Simulation summary

beta-GaSe, I atom occupying a Se lattice site (I_Se) / r2SCAN+rVV10 with HSE06 band edges / number of unpaired electrons (q = +1) 0.00 / number of unpaired electrons (q = 0) 1 / number of unpaired electrons (q = -1) 0.00
La5Ir2O12 (C2/m), (100) surface, ending in 2 La over 4 O, from the bulk band edges / r²SCAN / conduction band minimum below the vacuum level 2.0 eV
Ag2RhCl6 (R-3) / r2SCAN+rVV10 / net magnetic moment of the monolayer 1 μB per formula unit / monolayer thickness t (top to bottom atomic plane) 2.73 angstrom / strain ε of the layer when freed from the bulk -0.5 % / bulk interlayer spacing 5.43 angstrom / distance of closest approach between atoms of different layers 3.46 angstrom
tetragonal InGaN₂ (I4̄2d), C atom occupying a N lattice site (C_N), host decomposition products as atomic reservoirs / r2SCAN with HSE06 band edges / defect formation energy ΔH_D,q (q = +3, E_F = E_V) 2.69 eV / defect formation energy ΔH_D,q (q = +2, E_F = E_V) 3.25 eV / defect formation energy ΔH_D,q (q = +1, E_F = E_V) 3.29 eV / defect formation energy ΔH_D,q (q = 0, E_F = E_V) 3.22 eV / defect formation energy ΔH_D,q (q = -1, E_F = E_V) 4.20 eV
PbFCl-type CaClF(001) surface, terminated by Cl over Ca, from the bulk band edges / r²SCAN / conduction band minimum below the vacuum level 2.1 eV
monoclinic NbO₂(101̄) surface (P2₁/c), terminated by O over O and Nb / r²SCAN / out-of-plane displacement of outer oxygen atoms (positive away from the slab centre) -0.03 angstrom
rock-salt ScSe / r²SCAN / mean atomic volume 20 Å³/atom [experimental value: volume 20.09 Å³/atom (diffraction)]
Ni₂Si₀.₅Fe₀.₅O₄ (Fd3̄m), random substitutional alloy / r2SCAN+U / ΔH_f -1.7 eV atom⁻¹